Simulation summary

At the DFT-PBE level, ZrWC₂ (Pmm2, orthorhombic) (uniaxial [001] strain of -3%) shows an atomic volume of 12 Å³/atom.

At the vdW-DF level, CrNbCN (R3m) shows an atomic volume of 10 Å³/atom.

According to DFT-PBE, HfAlC2 (R-3m) (+2% biaxial strain in the (0001) plane) has an atomic volume of 12 Å³/atom.

At the DFT-PBE level, MoGeC₂ (P6₃mc, hexagonal) (under an applied pressure of 6 GPa) shows an atomic volume of 12 Å³/atom.

According to DFT-PBEsol, K2SbNbO6 (P4/mmm) (at 10 GPa) has an atomic volume of 12 Å³/atom.

According to PBEsol+D3(BJ), ordered CdS₀.₆Te₀.₄ (I4̄m2, tetragonal) has an atomic volume of 28 Å³/atom.

At the GFN1-xTB (tight binding) level, ordered Hf₀.₂₅Ti₀.₇₅O₂ (C222, orthorhombic) shows an atomic volume of 11 Å³/atom.

According to DFT-PBEsol, ordered Hf₀.₅Ti₀.₅N (P4/mmm, tetragonal) (under biaxial strain of -1.5% in the (001) plane) has an atomic volume of 10 Å³/atom.

According to DFT-PBEsol, SnNb₂O₆ (tin niobate) (R3, rhombohedral) has an atomic volume of 14 Å³/atom. Measurements on SnNb2O6 (C2/c) find a volume of 12.87 Å³/atom (diffraction).

At the PW91 level, WMoCuAl₅ (P4/mmm, tetragonal) (under biaxial strain of +1.6% in the (001) plane) shows an atomic volume of 15 Å³/atom.

At the SevenNet-l3i5 (machine-learned potential) level, ScBiFe2O6 (R3) shows an atomic volume of 12 Å³/atom.

At the MACE-MPA-0 (machine-learned potential) level, Ca2HfRuO6 (C2/m) shows an atomic volume of 13 Å³/atom.